DFT results

Formula; Symmetry; Case; Method; Remark; Result; experiment
ordered CoNiSi0.5Ge0.5; No. 6; -; r2SCAN; -; "near-Fermi-level density of states (DOS, window half-width ≈ 0.4 eV) 0.585 states/eV per atom; spin polarization near EF -33.86 %; maximum local spin moment 1.150 Bohr magnetons"; -
aluminum hafnium zirconium carbide Al4HfZrC5; No. 160; Hf_{Al}^{0} (site 2 of 4), 33-atom cell, from the pure elements; PBEsol; -; E_f -0.5 eV; -
Ti2CN(10-10); No. 166; 3.5 Å film; PBE; doubtful: it includes the strain energy of another functional's geometry; surface energy 2.7 J/m²; -
Ta2NbAl9 intermetallic; No. 12; (100) surface, 13.6 Å film; PBE; -; near-Fermi-level density of states (DOS, window half-width ≈ 0.2 eV) 0.396 states/eV per atom; -
wurtzite AlAs; P63mc; (10-10) surface, 14.0 Å film; PBE+D3(BJ); -; IP 5.3 eV; AlAs (F-43m): ionisation energy = 6 eV
manganese rhodium phosphide MnRhP4; No. 10; H_{i}^{0}, 24-atom cell, from the pure elements; r2SCAN; doubtful: it includes the strain energy of another functional's geometry; E_f 0.8 eV; -
zinc blende InP; -; -; PBEsol; -; "calculated largest Eg near the Fermi energy 0.558 eV; calculated ε(lowest unoccupied) − ε(highest occupied) 0.558 eV"; band gap = 1.35 eV (300 K)
Au4PbBi intermetallic; No. 119; Sb_{Bi}, under -0.8% of biaxial strain in the (001) plane, 1 in 4; LDA; -; near-Fermi-level density of states (DOS, window half-width ≈ 0.4 eV) 0.327 states/eV per atom; -
InGa2Al2P5; Pm; -; MACE-MPA-0+D3(BJ) (machine-learned potential); -; "Hill-averaged shear modulus GH 39.83 GPa; polycrystalline Young's modulus (Hill) 103.7 GPa; maximum phonon frequency at Γ (simulation cell) 447.2 cm-1; energy relative to the composition-weighted average of Ga3Al2P5 and In3Al2P5 in their Cm forms 9.541 meV atom⁻¹; ν_VRH 0.302; empirical Vickers hardness estimate 6.014 GPa"; -
VS2; R-3m; sheet, 1 layer; LDA; -; near-Fermi-level density of states (DOS, window half-width ≈ 0.2 eV) 0.792 states/eV per atom; -
C15 ZrV2; -; v_{V}^{0}, 24-atom cell, Zr-rich; PET-OMAD-S (machine-learned potential); doubtful: the cell isn't fully relaxed; E_f 1.8 eV; -
NiCu3 intermetallic; No. 47; (110) surface, 4.1 Å film; PBE; -; electron work function 4.9 eV; -
hexagonal GaTe; -; two-dimensional (2D) nanosheet, 2 layers; PBEsol+D3; -; electron affinity (EA) 4.1 eV; -
ordered InSe0.5S0.5; No. 160; two-dimensional (2D) nanosheet, 4 layers; PBE+D3; doubtful; electron affinity (EA) 5.2 eV; -
yttrium cobalt carbide YCoC2; No. 38; (010) surface, 9.0 Å film; revPBE; doubtful; near-Fermi-level density of states (DOS, window half-width ≈ 0.2 eV) 0.377 states/eV per atom; -
wurtzite CdTe; No. 186; under -3% of biaxial strain in the (0001) plane; mBJ; -; "calculated largest Eg near the Fermi energy 1.632 eV; calculated ε(lowest unoccupied) − ε(highest occupied) 1.632 eV"; CdTe (P63mc): band gap = 1.47 eV (film, UV-Vis absorption)